Computed values

Calculations on In₂AlAs₂Sb [Imm2] with GGA-PBE yield a ΔHf of -0.21 eV/atom.
Calculations on the calcium magnesium antimonide CaMg₂Sb₂ [P-3m1] with HSE06@PBE yield a calculated lowest direct bandgap of 1.986 eV.
With GGA-PBE, we obtain for ordered Sn₀.₂Si₀.₈C [I-4m2] (shear strain of +3.6% between the [100] and [001] directions) an energy difference ΔE with respect to the unstrained lattice of 8.797 meV per atom and a τ of 6.782 GPa.
Calculations on alpha-Ti with GGA-PBEsol yield a calculated density of 4.763 g/cm³, a mean nearest-neighbor separation of 2.838 angstrom, an a-axis length of 2.900 angstrom, a lattice parameter c of 4.583 angstrom and a shortest Ti–X distance (X any atom) of 2.838 angstrom. In experiments on it, the density is 4.5 g/cm³ (wire) and a = 2.954, c = 4.685 Å (hcp alpha, 298 K, XRD).
With LDA, we obtain for V2O5 [I4/mmm] a calculated density of 2.894 g/cm³, a mean nearest-neighbor separation of 1.764 angstrom, an a-axis length of 4.900 angstrom, a lattice parameter c of 8.693 angstrom and an avg. NN distance at the V site (5 neighbors) of 1.776 angstrom. Experimentally, V2O5 (orthorhombic, Pmmn) has a density of 3.36 g/cm³.
With GGA-PBEsol, we obtain for the manganese platinum cadmium antimonide Mn₂PtCdSb₂ [Pm] a net spin moment of 0.00 μB/atom.
Calculations on the yttrium tantalum oxide YTaO₄ [P-4m2] (pressurized to 1.5 GPa) with PET-OMat-S (machine-learned potential) yield a volume per atom of 11.6 A^3/atom. As measured, YTaO4 (P2/c) at ambient pressure has a volume of 12.21 Å³/atom (diffraction).
With GGA-PBEsol, we obtain for ordered W₀.₅Mo₀.₅ [Cmmm] a lowest optical phonon frequency at Γ (imaginary shown as negative) of 143.5 cm⁻¹.